Computed values

At the PBE level, AuCd-type PtMo shows a volume of 15 Å³ per atom.

Experimentally, unstrained Ba2N (R-3m) has a volume of 35.03 Å³/atom (293 K, diffraction). According to r²SCAN, rhombohedral dibarium nitride (space group #166) ((0001)-plane biaxial strain: -2.4%) has a volume of 34 Å³ per atom.

Experiment gives unstrained Ge (Fd-3m) a volume of 22.64 Å³/atom (298 K, diffraction). At the Tersoff (force field) level, diamond-cubic Ge (space group Fd-3m) (-1.5% biaxial strain in the (001) plane) shows a volume of 22 Å³ per atom.

Experiment gives SrPd2P2 (I4/mmm) a volume of 17.48 Å³/atom (diffraction). At the PET-OMAD-S (machine-learned potential) level, SrPd2P2 (space group I4/mmm) shows a volume of 17 Å³ per atom.

Experimentally, MgS (Fm-3m) has a volume of 17.61 Å³/atom (diffraction). According to PET-MAD-S 1.6 (machine-learned potential), wurtzite magnesium monosulfide (space group #186) has a volume of 23 Å³ per atom.

Measurements on ZnO (P63mc) at ambient pressure find a volume of 11.90 Å³/atom (298 K, diffraction). According to Tersoff (force field), wurtzite zinc monoxide (5 GPa) has a volume of 11 Å³ per atom.

According to LDA, rock-salt baria (space group #225) (1.5 GPa) has a volume of 20 Å³ per atom.

Experimentally, CuScO2 (P63/mmc) has a volume of 12.78 Å³/atom (200 K, diffraction). According to PET-MAD-S 1.6 (machine-learned potential), hexagonal delafossite CuScO2 has a volume of 13 Å³ per atom.

In the lab, NaCl (Fm-3m) shows a volume of 22.42 Å³/atom (295 K, diffraction). According to WC, halite (common salt) has a volume of 22 Å³ per atom.

According to PET-MAD-S 1.6 (machine-learned potential), PtAg (space group P4/mmm) has a volume of 16 Å³ per atom.

In experiments on FeS2 (Pa-3), the volume is 13.25 Å³/atom (295 K, diffraction). At the PBE level, iron pyrite (ferrous disulfide) shows a volume of 13 Å³ per atom.

According to PET-OMAD-S (machine-learned potential), hexagonal ordered W0.5Mo0.5N (space group #187) has a volume of 10 Å³ per atom.

According to PBEsol, cubic RhMoWTa (space group #216) has a volume of 16 Å³ per atom.

When Rh (Fm-3m) is measured, the volume is 13.75 Å³/atom (diffraction). At the MACE-MPA-0 (machine-learned potential) level, fcc elemental rhodium shows a volume of 14 Å³ per atom.

At the PBEsol level, cubic dimagnesium germanide shows a volume of 21 Å³ per atom.

At the PBEsol level, SnSi3 (space group Fmm2) shows a volume of 25 Å³ per atom.

At the PBE level, tetragonal Al3PSb2 (space group #119) shows a volume of 27 Å³ per atom.

At the PET-OMAD-S (machine-learned potential) level, rock-salt CaSe (space group Fm-3m) (at 6 GPa) shows a volume of 23 Å³ per atom.

According to LDA, tetragonal Cu2AgNi (space group #123) has a volume of 12 Å³ per atom.

Measurements on unstrained Zn2CaSb2 (P-3m1) find a volume of 25.50 Å³/atom (diffraction). At the r²SCAN level, trigonal Zn2CaSb2 (space group #164) ((0001)-plane biaxial strain: -2%) shows a volume of 25 Å³ per atom.

In the lab, Si (Fd-3m) shows a volume of 20.02 Å³/atom (298 K, diffraction). According to rSCAN, diamond cubic Si (space group Fd-3m) has a volume of 20 Å³ per atom.

Measurements on Ga2Se3 (Cc) find a volume of 24.56 Å³/atom (diffraction). According to r²SCAN, monoclinic gallium sesquiselenide (space group #12) has a volume of 23 Å³ per atom.

In the lab, PbF2 (Fm-3m) shows a volume of 18.02 Å³/atom (diffraction). At the r2SCAN+rVV10 level, fluorite-type plumbous fluoride shows a volume of 17 Å³ per atom.

At the PBEsol level, tetragonal ordered ZnSe0.5Te0.5 (space group #115) ((001)-plane biaxial strain: -3.6%) shows a volume of 24 Å³ per atom.